First-principles data

LiCuZnHfS4 (space group P222)
functional: LDA
mean electron mass: 0.49 m_e

HfTiPtS6 (hafnium titanium platinum sulfide) (space group P3m1)
functional: r2SCAN+D3(BJ)
lattice constant a: 3.531 Å
lattice constant c: 16.80 Å

6H-zinc sulphide (space group P63mc), Ni on the Zn site (site 2 of 3), 1 in every 18 substituted
functional: vdW-DF
net spin moment of the cell: 2 μB
largest spin moment on one atom: 1.308 μB

(110)-oriented ordered In0.5Al0.5As0.5Sb0.5 surface (space group Pmn21), 11.2 Å thin film
functional: PBEsol
surface energy: 0.5 J/m2

ordered Ga0.2Al0.8As0.6Sb0.4 (space group I-4m2)
functional: HSE06
calculated band gap: 1.5 eV

IrCo5 (space group Cm)
functional: SevenNet-0 (machine-learned potential)
shear modulus (Hill average): 66.87 GPa
Young's modulus (Hill average): 179.4 GPa
Poisson's ratio (Hill average): 0.342
longitudinal speed of sound in a polycrystal: 4.851 km/s
transverse speed of sound in a polycrystal: 2.379 km/s
elastic Debye temperature: 353.4 K

Sr3Cd2P4 (strontium cadmium phosphide) (space group C2/m)
functional: PET-OMat-S+D3(BJ) (machine-learned potential)
energy of formation: -0.8 eV/atom

Hf2Ge (hafnium germanide) (space group I4/mcm), Cu on the Ge site, 1 in every 8 substituted
functional: r2SCAN
substitution energy: 2.0 eV

(110)-oriented β-cobalt(II) pyrophosphate surface, 10.0 Å thin film
functional: PBEsol
work function: 5.6 eV

CaZnAsCl, sheet
functional: LDA
ionization energy: 5.1 eV

Pd6BBi2 (space group Fm-3m), Sn on the Bi site, 1 in every 8 substituted
functional: r2SCAN
remark: doubtful
substitution energy: -0.9 eV

SrMg2Zn2 (space group I4/mmm), neutral Sr-on-Zn antisite, 25-atom cell
functional: r2SCAN
density of states within about 0.4 eV of the Fermi level: 0.557 states/eV per atom

LaCoPO (space group P4/nmm)
functional: MS0
density of states within about 0.2 eV of the Fermi level: 0.245 states/eV per atom
spin polarisation near the Fermi level: 21.72 %
largest spin moment on one atom: 0.590 μB
experimental value: ordered moment = 0.295 μB (powder, for Co, dc magnetisation in the ferromagnetic phase)

MnCo5Ga2 (space group I4/mmm), (100) surface, 4.0 Å film
functional: PBEsol+DMFT
largest lasting moment of a d shell in the paramagnet: 3.758 μB
largest instantaneous moment of a d shell: 3.881 μB

Ag3PSe4 (space group P-43n), neutral vacant P site, simulation box of 32 atoms
functional: PBEsol+SOC
remark: doubtful: the moment doesn't fit the electron count, so bands are partly filled on this k-mesh
net spin moment of the cell: 1.286 μB
largest spin moment on one atom: 0.138 μB
largest orbital moment on one atom, in size: 0.002 μB

CsRb4Br5 (space group Immm), (100) surface, 9.8 Å film
functional: vdW-DF-cx
remark: doubtful: it includes the strain energy of another functional's geometry
surface energy: 0.3 J/m2

Ba2SrCl6 (space group Immm), (100) surface, 10.1 Å film
functional: r2SCAN
surface energy: 0.3 J/m2

Ta4CrCo7 (space group Cm), close pair
functional: HSE06
remark: doubtful: the cells may be in different spin or electronic states, so their differences needn't come from the stated change
density of states within about 0.4 eV of the Fermi level: 0.686 states/eV per atom

RbK2H2F (space group I4/mmm)
functional: r2SCAN
volume: 22 Å³/atom

Sc2S2BrI (space group Pmm2)
functional: rVV10
energy of formation: -2.0 eV/atom

(010)-oriented ordered InP0.8Sb0.2 surface (space group Cm), 6.4 Å thin film
functional: HSE06
calculated band gap: 1.1 eV

SrLaGa2 intermetallic (space group P21/m), (010) surface plane, 6.5 Å thin film
functional: MACE-MPA-0 (machine-learned potential)
surface energy: 0.7 J/m2

SnTeS4 (space group C2/m), ultrathin sheet, 3 monolayers
functional: r2SCAN+D3(BJ)-ATM+SOC
remark: doubtful
mean electron mass: 0.41 m_e

epsilon-indium monoselenide, Cu on the Se site (site 1 of 2), 1 in every 16 substituted
functional: r2SCAN+rVV10
lattice constant a: 4.012 Å
lattice constant c: 16.29 Å
mean distance from the doped site to its 3 nearest neighbours: 2.683 Å
change in volume per atom: -3.579 %

(11-20)-oriented Y2CN2O2 surface (space group P-3m1), 3.7 Å thin film
functional: HSE12
electron affinity: 1.3 eV

CoAu2Zn5, (100) film, about 8 Å thick (on the ordered crystal's own axes), with Ag for the outermost Au
functional: PBEsol
density of states within about 0.2 eV of the Fermi level: 0.373 states/eV per atom
spin polarisation near the Fermi level: -26.48 %
largest spin moment on one atom: 0.573 μB

Fe2PtPd (space group P4/mmm)
functional: PET-OMat-S (machine-learned potential)
energy of formation: -0.1 eV/atom

CoPt2Ni (space group R-3m)
functional: EAM (force field)
remark: without LO-TO splitting
top optical phonon: 253 cm-1

Sc6RuP2 (space group P-62m), (10-10) surface, 12.4 Å film
functional: LDA
calculated band gap: 0.0 eV

Na2AgSbBr6 (space group R3), neutral vacant Br site (site 1 of 2), simulation box of 40 atoms
functional: r2SCAN
mean outward shift of the defect site's first shell of neighbours: 0.129 Å
largest shift of a host atom: 0.519 Å

Ba2Pd3AgSb4 (barium palladium silver antimonide) (space group P-4m2), neutral Ag self-interstitial, simulation box of 30 atoms
functional: optB88-vdW
density of states within about 0.4 eV of the Fermi level: 0.418 states/eV per atom

KTaO3 (space group C2/c), (010) surface, 10.6 Å film
functional: r2SCAN
surface energy: 0.7 J/m2